Calculations on silicon dioxide in C2/c (under uniaxial strain of -1.5% in the [010] direction) with non-SCC DFTB (tight binding) yield a V/N of 13.6 Å3/atom. Experiment gives unstrained SiO2 (C2/c) a volume of 17.22 Å³/atom (diffraction).

Calculations on Mn₂HgTe₃ in I-4m2 (alternating spin-up and spin-down (100) planes) with DFT (PBEsol) yield a net magnetic moment μ of 0.00 Bohr magnetons per atom.

With DFT (PBE), we obtain for Cu₃TaSe₂S₂ in Cmm2 (ε_biax = -1% in the (001) plane) a V/N of 22.1 Å3/atom.

With PET-OMAD-S (machine-learned potential), we obtain for ordered Cd₀.₅Hg₀.₅Te in P3m1 a polycrystalline shear modulus in the Voigt-Reuss-Hill approximation of 11.60 GPa, an E_VRH of 31.68 GPa, a C11 of 56.08 GPa, a C12 of 35.06 GPa, a C13 of 26.70 GPa and a C33 of 66.08 GPa.

With DFT (PBE), we obtain for ordered Si₀.₅Sn₀.₅ in P6₃/mmc a density of states within about 0.2 eV of the Fermi energy of 0.524 states/eV per atom and an average Fermi velocity of 10.51 10⁵ m/s.

With DFT (PBEsol), we obtain for VSi in Amm2 (+1% uniaxial strain along [001], other dimensions held) a density of states within about 0.2 eV of the Fermi energy of 0.556 states/eV per atom and an average Fermi velocity of 4.428 10⁵ m/s.

With PBE+D3(BJ), we obtain for PbSiP2 in P3m1 a lattice parameter along the a axis of 3.720 Å, a c-axis length of 8.466 Å, a density ρ of 4.864 g cm⁻³ and a ⟨d_NN⟩ of 2.347 Å.

Calculations on SrNbRu₂Si₂ in P4mm with MACE-MPA-0 (machine-learned potential) yield a V/N of 19.9 Å3/atom.

With HSE06@PBE, we obtain for cadmium sulphide in P6₃mc (lattice parameters set to CdSe values) a computed direct gap E_g,dir of 1.753 eV. Experiment gives unstrained CdS (hexagonal, P63mc) a band gap of 2.42 eV.

Calculations on silver thioarsenite in R3c with MS2 (remark: doubtful: it includes the strain energy of another functional's geometry) yield an enthalpy of formation of -0.04 eV atom⁻¹. Experimentally, Ag3AsS3 (R3c) has a formation enthalpy of -111 kJ/mol (by high-temperature calorimetry).

Calculations on HfZrO4 in I41/a with vdW-DF-cx yield a computed band-gap energy of 4.29 eV.

With PBE+D3(BJ), we obtain for SrSnO3 in Imma a V/N of 13.8 Å3/atom. As measured, SrSnO3 (Pnma) has a volume of 13.07 Å³/atom (diffraction).

Calculations on GeGa₂Te₄ in R3m (ε_biax = +1.6% in the (0001) plane) with rev-vdW-DF2 yield a computed band-gap energy of 0.00 eV.

Calculations on rock-salt lead(II) sulfide with hybrid DFT (HSE06) yield a computed direct gap E_g,dir of 0.880 eV. As measured, it has a smallest direct gap of 0.41 eV (rocksalt, 300 K, direct).

With MS2, we obtain for NiAl₂ in P-3m1 a density of states within about 0.2 eV of the Fermi energy of 0.402 states/eV per atom.

Calculations on mercuric sulfide in P6₃mc (starting from P63mc structure 1) with Stillinger-Weber (force field) yield a C44 of 21.88 GPa, a Voigt-Reuss-Hill Poisson ratio ν_VRH of 0.342, a v_L (polycrystal) of 3.623 km s⁻¹, a v_t (polycrystal) of 1.775 km s⁻¹ and an elastic Debye temperature θ_D of 202.7 K. Experimentally, HgS (cinnabar, P3121) has a longitudinal speed of sound of 2.4 km/s and a transverse speed of sound of 1.27 km/s. Experimentally, HgS (phase not stated) has a Debye temperature of 152 K (calorimetric, extrapolated to 0 K).

With DFT (PBEsol), we obtain for hcp Cu in P63/mmc (remark: without LO-TO splitting) a highest optical phonon frequency at Γ of 260 cm^-1.

Calculations on Pd3In4Sn in P4mm with PBE+D3(BJ) (remark: doubtful) yield a density of states within about 0.2 eV of the Fermi energy of 0.395 states/eV per atom.

With HSE06@PBE, we obtain for a sheet of tin monoselenide a computed band-gap energy of 0.97 eV.

Calculations on B2NSb in P-6m2 with DFT-LDA yield an enthalpy of formation of 1.48 eV atom⁻¹.

With HSE03, we obtain for a sheet of HfSnS₂Se₂ a computed direct gap E_g,dir of 1.509 eV.

Calculations on ordered Ta₂.₅Nb₀.₅Sb in P-4m2 (ε_biax = -2% in the (001) plane) with DFT (r2SCAN) yield a V/N of 17.8 Å3/atom.

Calculations on wurtzite mercuric telluride with DFT (PBE) yield a polycrystalline shear modulus in the Voigt-Reuss-Hill approximation of 12.79 GPa, an E_VRH of 34.08 GPa, a C11 of 52.31 GPa, a C12 of 28.07 GPa, a C13 of 20.47 GPa and a C33 of 61.86 GPa. Measurements on HgTe (F-43m) find a shear modulus of 14.6 GPa (290 K, Hill average from single-crystal stiffnesses) and a Young's modulus of 39.4 GPa (290 K, Hill average from single-crystal stiffnesses).

Calculations on R8 silicon (under uniaxial strain of -0.5% in the [0001] direction) with Stillinger-Weber (force field) yield an energy difference ΔE with respect to the unstrained lattice of 0.099 meV atom⁻¹ and a σ_uniaxial (tensile > 0) of -0.369 GPa.

Calculations on cesium thallium trichloride in Fm-3m (under uniaxial strain of +2% in the [111] direction) with DFT (PBE) yield an average electron effective mass of 0.30 m_e.

Calculations on MnPt₂Ni₉ in Cmmm with PET-OMat-S (machine-learned potential) yield an enthalpy of formation of -0.08 eV atom⁻¹.

With DFT (PBEsol), we obtain for RuMo₂Si₆ in P-3m1 a density of states within about 0.2 eV of the Fermi energy of 0.532 states/eV per atom.

Calculations on Tl₂CdGeTe₄ in I-42m (under uniaxial strain of +1% in the [001] direction) with DFT (PBE) (remark: without LO-TO splitting) yield a highest optical phonon frequency at Γ of 205 cm^-1.

Calculations on Mo₃ReSe₈ in Pmm2 with r2SCAN+rVV10 yield an enthalpy of formation of -0.60 eV atom⁻¹.

Calculations on 6H-silicon carbide in P6₃mc (starting from P63mc structure 2) with DFT (PBEsol) yield a computed direct gap E_g,dir of 3.018 eV. In the lab, SiC (cubic, F-43m) shows a smallest direct gap of 6.0 eV (300 K).

With PBE+D3(BJ), we obtain for Al₃B₅N₈ in Imm2 a lattice parameter along the a axis of 2.706 Å, a lattice constant b of 26.85 Å, a c-axis length of 4.601 Å, a density ρ of 2.454 g cm⁻³, a ⟨d_NN⟩ of 1.567 Å and a shortest Al nearest-neighbour distance of 1.656 Å.

Calculations on ScBiAl₂O₆ in I-42m (under 7.5 GPa pressure) with DFT-LDA yield a (V − V_0)/V_0 of -3.144 %.